Calculated properties

Within DFT (PBEsol), tetragonal InAl2P2As (space group I-4m2) (+3% biaxial strain parallel to (001)) (remark: without LO-TO splitting) is found to have an ω_max(Γ) of 395 cm-1.
Within GW (G0W0@LDA), halite (NaCl) is found to have a computed band-gap energy of 8.1 eV. In experiments on NaCl (Fm-3m), the band gap is 9.0 eV.
Within GW (G0W0@PBE), tetragonal YBi2O4Cl (space group P4/mmm) is found to have a computed min. direct gap of 2.381 eV.
Within rVV10, TaW2CN2 (space group P-6m2) is found to have a N(E) within ~0.2 eV of E_F of 0.330 states/eV per atom.
Within DFT (PBEsol), B2 YZn (space group Pm-3m) (-1% biaxial strain parallel to (001)) is found to have a bulk resistivity × MFP, basal plane of 11.57 10⁻¹⁶ Ω m², a bulk resistivity × MFP, c direction of 9.287 10⁻¹⁶ Ω m², an E(ε) − E(0) of 1.389 meV per atom and an avg. in-plane stress (+ = tension) of -0.964 GPa.
Within PBE0@PBE, ZnO (space group F-43m) (at 1.5 GPa) is found to have a computed min. direct gap of 3.200 eV. Measurements on ZnO (zinc blende, F-43m) at ambient pressure find a band gap of 3.27 eV.
Within PET-OMAD-S (machine-learned potential), hcp Lu is found to have a C44 of 22.02 GPa, a ν_VRH of 0.260, a v_L (polycrystal) of 2.792 km s⁻¹, a polycrystalline shear wave velocity of 1.590 km s⁻¹ and a θ_D^el of 175.3 K. Experiment gives it a C44 of 26.79 GPa (hcp, single crystal, 300 K, adiabatic), a Poisson's ratio of 0.261 (298 K), a longitudinal speed of sound of 2.765 km/s (293 K), a transverse speed of sound of 1.574 km/s (293 K) and a Debye temperature of 183 K (compiled low-temperature limit).
w-BN (space group P63mc) (+1.6% biaxial strain in the (11-20) plane) was studied in GW (G0W0@PBEsol), where its computed min. direct gap equals 10.04 eV. In the lab, BN (hexagonal (h-BN), P63/mmc) shows a smallest direct gap of 6.45 eV (film, doped, 300 K, photocurrent excitation spectroscopy).
Within DFT (PBEsol), tetragonal ordered Mg0.5Cd0.5S (space group P-4m2) (+1% biaxial strain parallel to (001)) is found to have a lattice parameter along the a axis of 4.114 angstrom, a c of 5.606 angstrom, a ρ of 3.516 g/cm3, a mean NN distance of 2.470 angstrom, a minimum distance from S to its nearest neighbors of 2.451 angstrom and a distance from sulfur to the furthest atom in its first coordination sphere of 2.528 angstrom.
tetragonal CoAl3 (space group P4/mmm) was studied in EAM (force field), where its lowest q = 0 optical phonon frequency ν_opt (minus sign if imaginary) equals 134.4 cm-1.
Within PBE+D3(BJ), zincblende AlAs (uniaxially strained by -0.5% along [001]) is found to have a direction-averaged hole mass m_h (harmonic mean) of 0.239 m₀, an E(ε) − E(0) of 0.132 meV per atom and a uniaxial tensile stress (negative in compression) of -0.366 GPa.
trigonal ordered Ge0.25Si0.75 (space group P3m1) (uniaxially strained by -1% along [0001]) was studied in SCAN, where its average electron effective mass equals 0.28 m₀.
Within PET-OMAD-S (machine-learned potential), tetragonal ordered Ga0.5Al0.5P (space group P-4m2) (+1.2% biaxial strain parallel to (110)) is found to have a mean atomic volume of 21 Å³ per atom.
Within DFT (PBEsol), cubic Al (space group Fm-3m) (+0.5% biaxial strain parallel to (110)) is found to have a computed band-gap energy of 0.0 eV. Experimentally, unstrained Al (Fm-3m) has a band gap of 0 eV (a metal, no gap).
cubic ordered K1.75Na0.25O (space group P-43m) was studied in DFT (PBE) (remark: doubtful: the cell and its end members may not have kept one structure), where its ΔE_mix vs. Fm-3m Na2O and Fm-3m K2O equals 25.55 meV per atom.
ScPd3 (space group Pm-3m) (on the lattice of YPd3) was studied in WC, where its N(E) within ~0.2 eV of E_F equals 0.747 states/eV per atom and its mean Fermi velocity ⟨v_F⟩ equals 3.430 10⁵ m/s.
L12 Pt3In (space group Pm-3m) (-1% biaxial strain in the (001) plane) was studied in vdW-DF-C09, where its N(E) within ~0.2 eV of E_F equals 0.746 states/eV per atom, its mean Fermi velocity ⟨v_F⟩ equals 3.949 10⁵ m/s, its E(ε) − E(0) equals 2.660 meV per atom and its avg. in-plane stress (+ = tension) equals -2.790 GPa.
Within r2SCAN meta-GGA, cubic Mg2Cd (space group Fm-3m) is found to have a bulk resistivity at room temperature of 7 μΩ-cm.
bcc Li (-3% biaxial strain parallel to (001)) was studied in PET-MAD-S 1.6 (machine-learned potential), where its E(ε) − E(0) equals 0.253 meV per atom and its avg. in-plane stress (+ = tension) equals 0.029 GPa.
Within PET-OMAD-S (machine-learned potential), cubic ordered Ba0.25Sr0.75O (space group Pm-3m) is found to have a modulus of rigidity (Hill average) of 50.16 GPa, a Hill-averaged Young's modulus of 125.6 GPa, a highest phonon frequency at q = 0 for the cell used in the calculation of 300.8 cm-1, a ΔE_mix vs. Fm-3m SrO and Fm-3m BaO of 43.80 meV per atom, a ν_VRH of 0.252 and a v_L (polycrystal) of 5.313 km s⁻¹.
Within DFT (PBEsol), β-Sn (+2% biaxial strain parallel to (001)) is found to have a computed band-gap energy of 0.0 eV. Experiment gives unstrained Sn (I41/amd) a band gap of 0 eV (a metal, no gap).
zinc-blende ZnSe (space group F-43m) (at 0.5 GPa) was studied in HSE06@PBE, where its computed min. direct gap equals 2.406 eV. In experiments on ZnSe (F-43m) at ambient pressure, the band gap is 2.7 eV (bulk).
C15 HfW2 (space group Fd-3m) (uniaxially strained by +0.5% along [111]) was studied in DFT (PBE), where its mean atomic volume equals 18 Å³ per atom. As measured, unstrained HfW2 (Fd-3m) has a volume of 18.08 Å³/atom (diffraction).
Within r2SCAN meta-GGA, galena (PbS) ((001) plane strained biaxially by +3%, remaining dimensions unchanged) is found to have a mean NN distance of 2.987 angstrom, a minimum distance from Pb to its nearest neighbors of 2.987 angstrom and a distance from lead to the furthest atom in its first coordination sphere of 3.077 angstrom.